1. Sc3NO3 (space group P21/m), (010) surface, 4.7 Å film: HLE16 ionization potential 6.1 eV
2. Hf3TiC4 (space group C2/m), Ta substituting for Ti, 1 in 6: r2SCAN lattice constant a 5.605 Å, lattice constant b 3.237 Å, lattice constant c 21.17 Å, mean distance from the doped site to its 6 nearest neighbours 2.238 Å, change in volume per atom 0.262 %
3. Te$_{4}$Tl$_{4}$Zr(110) slab (space group No. 12), 4.0 Å film: HISS+SOC calculated band gap 1.2 eV
4. La$_{3}$LuO$_{6}$ (space group No. 6), neutral V$_{\mathrm{La}}$ (site 2 of 3), 30-atom cell: PBEsol calculated widest gap near the Fermi level 2.997 eV, calculated gap between filled and empty levels 0.000 eV
5. Be$_{2}$HgS$_{6}$Zn$_{3}$ (space group No. 5): HSE06 volume 19 Å³/atom
6. GaAlTe3 (space group Cc): HSE06 formation energy -0.5 eV/atom
7. AgIn$_{4}$(001) slab (space group No. 87), 9.8 Å film: PBEsol calculated band gap 0.0 eV
8. O$_{3}$SiV(001) slab (space group No. 15), 7.4 Å film: r2SCAN (remark: not the ground state) magnetic moment 0.5 μB/atom
9. B$_{2}$BaGa$_{2}$O$_{7}$ (space group No. 63): HSE06 lattice constant a 11.78 Å, lattice constant b 8.697 Å, lattice constant c 5.848 Å [experiment: a = 11.743, b = 8.708, c = 5.804 Å (X-ray powder diffraction, on the paper's own axes)]
10. CrCsSe$_{2}$ (space group No. 166): PBEsol calculated band gap 0.8 eV
11. CaPS3 (space group C2/m): rev-vdW-DF2 onset of strong absorption (10 per μm) 3.566 eV, reflectance at 589 nm 19.42 %, refractive index at 589 nm 2.576, extinction coefficient at 589 nm 0.000, refractive index at 193 nm 2.052, extinction coefficient at 193 nm 1.454
12. Ta3MoRu10Co2 (space group I4/mmm): PBEsol formation energy -0.1 eV/atom
13. BiLaO$_{6}$SrZr (space group No. 146): r2SCAN (remark: doubtful: two programs disagree under PBEsol) electron effective mass 0.96 m_e
14. scheelite-type CaMoO4 (space group I41/a), (001) surface, 5.7 Å film: r²SCAN+rVV10 (remark: doubtful: it includes the strain energy of another functional's geometry) surface energy 0.7 J/m2
15. IrInO4 (space group P21/c), (001) surface, 7.8 Å film: r2SCAN mean distance to the nearest neighbour 1.941 Å, distance between the film's outermost nuclei 6.970 Å, shortest distance between two atoms 1.832 Å
16. C$_{2}$IKN$_{2}$ (space group No. 12), neutral V$_{\mathrm{N}}$, 24-atom cell, from the pure elements: r²SCAN+D3(BJ)-ATM formation energy 4.4 eV
17. Te$_{8}$TiWZr$_{2}$ (space group No. 2): HSE06 density of states within about 0.4 eV of the Fermi level 0.426 states/eV per atom
18. MgYRh2SnSi (space group C2/m): PBEsol formation energy -0.8 eV/atom
19. K2UO4 (space group I4/mmm), (001) surface, 13.2 Å film: PBEsol+SOC calculated band gap 1.4 eV
20. As$_{5}$B$_{2}$Ga$_{2}$In (space group No. 8), neutral In$_{\mathrm{i}}$, 30-atom cell, from the pure elements: r²SCAN+D4 (remark: doubtful: it includes the strain energy of another functional's geometry) formation energy 1.7 eV
21. L12 AuCu3 (space group Pm-3m), Bi substituting for Au, 1 in 8: r2SCAN density of states within about 0.4 eV of the Fermi level 0.276 states/eV per atom
22. cristobalite-like GeSe$_{2}$ (space group No. 122), Rh$_{\mathrm{Ge}}$, 1 in 10: LDA (remark: doubtful) net spin moment of the cell 0.000 μB, largest spin moment on one atom 0.000 μB
23. AlAs$_{2}$Ga (space group No. 6), neutral As$_{\mathrm{i}}$, 48-atom cell, from the pure elements: PBEsol formation energy 3.1 eV
24. OPYZn (space group No. 12): r2SCAN volume 16 Å³/atom
25. Br$_{3}$Gd$_{5}$O$_{10}$Se$_{2}$ (space group No. 12), Nb$_{\mathrm{Se}}$, 1 in 4: HISS calculated gap between filled and empty levels 3.212 eV, net spin moment of the cell 69 μB, largest spin moment on one atom 6.936 μB
26. Cu$_{2}$GaNiSc$_{4}$(11$\bar{2}$0) slab (space group No. 166), 9.1 Å film: r2SCAN density of states within about 0.2 eV of the Fermi level 0.678 states/eV per atom
27. Al$_{6}$InSb$_{7}$ (space group No. 160), Si$_{\mathrm{Sb}}$ (site 2 of 7), 14.3% Si: HSE06 calculated widest gap near the Fermi level 0.889 eV, calculated gap between filled and empty levels 0.000 eV
28. GeHfTa(001) slab (space group No. 129), 22.2 Å film: optB88-vdW density of states within about 0.2 eV of the Fermi level 0.777 states/eV per atom
29. Li2RaGeSe4 (space group I-42m): HSE06 volume 27 Å³/atom
30. hexagonal O$_{8}$U$_{3}$(10$\bar{1}$0) slab, 11.7 Å film: r2SCAN largest spin moment on one atom 1.013 μB
31. Sr2RuZnO6 (space group I4/m), neutral Zn vacancy, 40-atom cell, from the pure elements: MACE-MPA-0 (machine-learned potential) formation energy 3.7 eV
32. CdCu$_{2}$S$_{4}$Si(100) slab (space group No. 121), 13.5 Å film: PBEsol electron affinity 5.0 eV